First-principles data

tetragonal Hf$_{3}$Sn$_{2}$ (space group P4/mbm, #127) was studied in r2SCAN+SOC, where its volume equals 22.0 Å³ per atom.
trigonal ordered Ta$_{0.5}$Nb$_{0.5}$N (space group P$\bar{3}$m1, #164) (+1.5% isotropic strain within the (11$\bar{2}$0) plane) was studied in r2SCAN+rVV10, where its density of states within about 0.2 eV of the Fermi level equals 0.229 states/eV per atom, its energy relative to the unstrained cell equals 9.335 meV/atom and its mean in-plane stress, positive in tension equals 9.615 GPa.
Within TPSS, rhombohedral Au$_{5}$Sn (space group R32, #155) (-4.5% isotropic strain within the (11$\bar{2}$0) plane) is found to have a computed band gap of 0.00 eV. In experiments on unstrained Au5Sn (R32), the band gap is 0 eV (a metal, no gap).
Within MACE-MPA-0 (machine-learned potential), Mg2Y6N (space group Fm-3m) (-0.8% biaxial strain in the (001) plane) is found to have a volume of 26.6 Å³ per atom.
Within LDA, tetragonal Co$_{3}$MnNi$_{2}$Pd$_{2}$ (space group P$\bar{4}$m2, #115) is found to have a bulk modulus of 217 GPa.
Within r2SCAN+rVV10, Mo3Rh4Ni (space group Cmm2) is found to have a density of states within about 0.2 eV of the Fermi level of 0.939 states/eV per atom.
Within PET-MAD-S 1.6 (machine-learned potential), Ca2GeF8 (space group C2/m) is found to have a shear modulus (Hill average) of 33.05 GPa, a Young's modulus (Hill average) of 86.42 GPa, a Poisson's ratio (Hill average) of 0.307, a longitudinal speed of sound in a polycrystal of 5.763 km/s, a transverse speed of sound in a polycrystal of 3.039 km/s and an elastic Debye temperature of 431.8 K.
monoclinic CGe$_{10}$Si (space group Cm, #8) (at 4 gigapascals) was studied in HSE, where its computed band gap equals 0.00 eV.
tetragonal Al$_{3}$Fe$_{2}$Ru (space group P4/mmm, #123) was studied in PBEsol+DMFT, where its largest lasting moment of a d shell in the paramagnet equals 0.687 μB, its largest instantaneous moment of a d shell equals 1.780 μB and its mass enhancement of the quasiparticles equals 1.760.
Within r²SCAN, orthorhombic MoRu$_{5}$ (space group Cmmm, #65) is found to have a bulk modulus of 321 GPa.
Within GGA-PBEsol, trigonal F$_{6}$GaNiTl (space group P312, #149) is found to have a mean electron mass of 3.73 electron masses.
Within MACE-MPA-0 (machine-learned potential), tetragonal NbPt$_{6}$V (space group P4/mmm, #123) is found to have an elastic constant C44 of 134.7 GPa, a Poisson's ratio (Hill average) of 0.310, a longitudinal speed of sound in a polycrystal of 4.778 km/s, a transverse speed of sound in a polycrystal of 2.506 km/s and an elastic Debye temperature of 334.1 K.
Zr4Pt2NiPd (space group Pm) (+0.8% biaxial strain in the (001) plane) was studied in r²SCAN, where its longest distance from Pt to its first shell of neighbours equals 2.947 Å and its strain normal to the (001) plane equals -1.200 %.
β-PbO (space group Pbcm) was studied in LDA, where its mean electron mass equals 0.37 electron masses.
monoclinic AsSe (arsenic monoselenide) (space group P2$_{1}$/c, #14) (uniaxial [010] strain of +2%) was studied in HSE06+D3(BJ), where its computed smallest direct gap equals 2.221 eV.
tetragonal CsNbO$_{4}$Rb$_{2}$ (space group I$\bar{4}$2m, #121) was studied in HSE, where its volume equals 25.3 Å³ per atom.
Within GGA-PBEsol, tetragonal Ba$_{2}$O$_{6}$ScTa (space group P4/mmm, #123) (uniaxial [001] strain of -1%) is found to have a mean transverse strain of 0.203 %.
Within r²SCAN, rocksalt aluminum phosphide (space group Fm$\bar{3}$m, #225) is found to have a volume of 16.0 Å³ per atom.
Within MACE-MPA-0 (machine-learned potential), hexagonal As$_{4}$CsN$_{3}$O$_{6}$ (space group P6/mmm, #191) (remark: doubtful: it includes the strain energy of another functional's geometry) is found to have an energy of formation of -1.06 eV per atom.
Within GGA-PBEsol, Ta2V2Si4As3P (space group I4mm) is found to have a density of states within about 0.4 eV of the Fermi level of 0.276 states/eV per atom, a shear modulus (Hill average) of 110.2 GPa, a Young's modulus (Hill average) of 272.1 GPa, an elastic constant C11 of 368.5 GPa, an elastic constant C12 of 48.29 GPa and an elastic constant C13 of 85.89 GPa.
Within r²SCAN, orthorhombic Ge$_{2}$NbTaZr$_{2}$ (space group Immm, #71) (-1.2% isotropic strain within the (001) plane) (remark: doubtful: the average over energy may be far from the value at the Fermi level itself, and can even change the other way) is found to have a density of states within about 0.2 eV of the Fermi level of 0.438 states/eV per atom.
PdF2 (space group Pa-3) was studied in BEEF-vdW, where its volume equals 13.3 Å³ per atom. As measured, PdF2 (P42/mnm) has a volume of 13.64 Å³/atom (diffraction).
Within r²SCAN, orthorhombic InPd$_{2}$Pt$_{3}$ (space group Fddd, #70) is found to have a lattice constant a of 5.686 Å, a lattice constant b of 7.895 Å, a lattice constant c of 16.90 Å, a density of 15.99 g/cm³, a mean distance to the nearest neighbour of 2.775 Å and a shortest distance from In to its first shell of neighbours of 2.790 Å.
orthorhombic In$_{3}$O$_{4}$V (space group Imm2, #44) was studied in GGA-PBEsol (remark: doubtful), where its mean electronic relative permittivity equals 9.914 and its long-wavelength refractive index (mean over directions) equals 3.149.
Within r2SCAN+D3(BJ)-ATM, cubic Ca$_{6}$In$_{2}$O (space group Fm$\bar{3}$m, #225) (+2% isotropic strain within the (110) plane) is found to have a computed band gap of 0.00 eV.
monoclinic SrSc$_{2}$O$_{4}$ (strontium scandate) (space group C2/m, #12) was studied in LDA, where its mean electron mass equals 1.74 electron masses.
Within HISS, monoclinic Co$_{2}$W (space group C2/m, #12) (at 12 gigapascals) is found to have a density of states within about 0.2 eV of the Fermi level of 0.511 states/eV per atom.
Within HSE, tetragonal Al$_{2}$CaTe$_{4}$ (space group P$\bar{4}$2m, #111) is found to have a density of 3.882 g/cm³, a mean distance to the nearest neighbour of 2.697 Å, a lattice constant a of 5.973 Å, a lattice constant c of 7.247 Å and a mean distance from the Ca site to its 4 nearest neighbours of 3.053 Å.
trigonal ordered Mg$_{0.2}$Hg$_{0.8}$S (space group P3m1, #156) (ordering with P3m1 symmetry, 10% of pairs unlike) was studied in HSE (remark: doubtful: two programs disagree under PBEsol), where its energy of formation equals -0.48 eV per atom.
Sr3SnF2 (space group Cmcm) (at 1 GPa) was studied in LDA, where its computed band gap equals 0.85 eV.
Within HSE, tetragonal Ga$_{6}$InP$_{7}$ (space group I$\bar{4}$m2, #119) (+2% isotropic strain within the (110) plane) is found to have a computed band gap of 1.99 eV.
Within GGA-PBEsol, La4IrO7 (space group C2/m) (at 6 GPa) is found to have a density of states within about 0.4 eV of the Fermi level of 0.224 states/eV per atom.